How well do first-principles methods describe Sr5Si3 (I4/mcm)?

### Volume
| source | value | notes |
|---|---|---|
| MACE-MPA-0 (machine-learned potential) | 32.07 Å³/atom | calculated |
| DFT (r2SCAN) | 32.31 Å³/atom | calculated |
| DFT-PBEsol | 31.05 Å³/atom | calculated |
| DFT-PBE | 32.32 Å³/atom | calculated |
| PET-OMat-S (machine-learned potential) | 32.53 Å³/atom | calculated |
| experiment | 32.17 Å³/atom | 298 K, diffraction |

### Lattice constant a
| source | value | notes |
|---|---|---|
| DFT-PBE | 8.069 Å | calculated |
| DFT-PBEsol | 7.97 Å | calculated |
| experiment | 8.089 Å | 298 K, diffraction |

### Formation energy
| source | value | notes |
|---|---|---|
| DFT-PBEsol | -0.427 eV/atom | calculated |
| MACE-MPA-0 (machine-learned potential) | -0.401 eV/atom | calculated |
| DFT-PBE | -0.399 eV/atom | calculated |
| PET-OMat-S (machine-learned potential) | -0.397 eV/atom | calculated |
| DFT (r2SCAN) | -0.482 eV/atom | calculated |
| experiment | -350 kJ/mol, or -0.454 eV/atom | formation enthalpy, powder, 298 K, Knudsen effusion mass spectrometry and weight loss |

### Lattice constant c
| source | value | notes |
|---|---|---|
| DFT-PBEsol | 15.65 Å | calculated |
| DFT-PBE | 15.89 Å | calculated |
| experiment | 15.733 Å | 298 K, diffraction |